First-principles data

With r2SCAN, we obtain for monoclinic Pt3Pd2Mg2 [No. 12] a volume per atom of 15.4 Å³ per atom.
With r²SCAN+rVV10, we obtain for monoclinic PuSr2Cl8 [No. 12] a volume per atom of 28.9 Å³ per atom.
Calculations on tetragonal Ru4VSi3 [No. 123] with r2SCAN yield a volume per atom of 12.6 Å³ per atom.
With r2SCAN, we obtain for CaMg2Ag2 [I4/mmm] a volume per atom of 23.3 Å³ per atom.
Calculations on KRa2BiO5 [Immm] with r2SCAN yield a volume per atom of 19.9 Å³ per atom.
With r2SCAN, we obtain for Mg2Rh2PdZn5 [P4/mbm] a volume per atom of 15.4 Å³ per atom.
With r2SCAN, we obtain for CaTi2Ir2 [I4/mmm] a volume per atom of 19.4 Å³ per atom.
With r2SCAN, we obtain for hexagonal TiZrHf [No. 187] a volume per atom of 20.9 Å³ per atom.
When FeSeCl7 (P1) is measured, the volume is 27.82 Å³/atom (diffraction). Calculations on triclinic FeSeCl7 [No. 1] with r²SCAN+U+rVV10 yield a volume per atom of 26.6 Å³ per atom.
With r2SCAN, we obtain for triclinic Al2Au8Cu [No. 2] a volume per atom of 17.0 Å³ per atom.
With r2SCAN, we obtain for orthorhombic Zn5AgBa2 [No. 63] a volume per atom of 24.0 Å³ per atom.
Calculations on La3Cu3Ga2 [Cmcm] with r2SCAN yield a volume per atom of 22.4 Å³ per atom.
Measurements on CuGeO3 (Pmma) find a volume of 11.98 Å³/atom (diffraction). With r²SCAN+U+rVV10, we obtain for monoclinic copper germanate [No. 12] a volume per atom of 11.2 Å³ per atom.
With r2SCAN, we obtain for monoclinic SiPN3 [No. 9] a volume per atom of 11.2 Å³ per atom.
With r2SCAN, we obtain for monoclinic CaAsN [No. 11] a volume per atom of 18.4 Å³ per atom.
Calculations on Rb3Li2RhF9 [P-3m1] with r2SCAN yield a volume per atom of 14.9 Å³ per atom.
As measured, Co2MnSn (Fm-3m) has a volume of 13.57 Å³/atom (diffraction). Calculations on Co2MnSn [P4/mmm] with r2SCAN yield a volume per atom of 13.3 Å³ per atom.
With r2SCAN, we obtain for YRhCu [Cmcm] a volume per atom of 17.8 Å³ per atom.
Calculations on YSc2Cu3 [P4/mmm] with r2SCAN yield a volume per atom of 18.1 Å³ per atom.
With r2SCAN, we obtain for HfCrSi [Pnma] a volume per atom of 15.8 Å³ per atom.
Calculations on monoclinic PtIrBa4 [No. 15] with r²SCAN+rVV10 yield a volume per atom of 42.0 Å³ per atom.
Experiment gives Cu3In2(PO4)4 (P21/c) a volume of 11.76 Å³/atom (diffraction). With r²SCAN+U, we obtain for Cu3In2(PO4)4 [P21/c] a volume per atom of 11.8 Å³ per atom.
Calculations on orthorhombic Al7Cu5Eu [No. 44] with r2SCAN yield a volume per atom of 14.8 Å³ per atom.
With r2SCAN, we obtain for tetragonal Ga5PdCa [No. 123] a volume per atom of 18.5 Å³ per atom.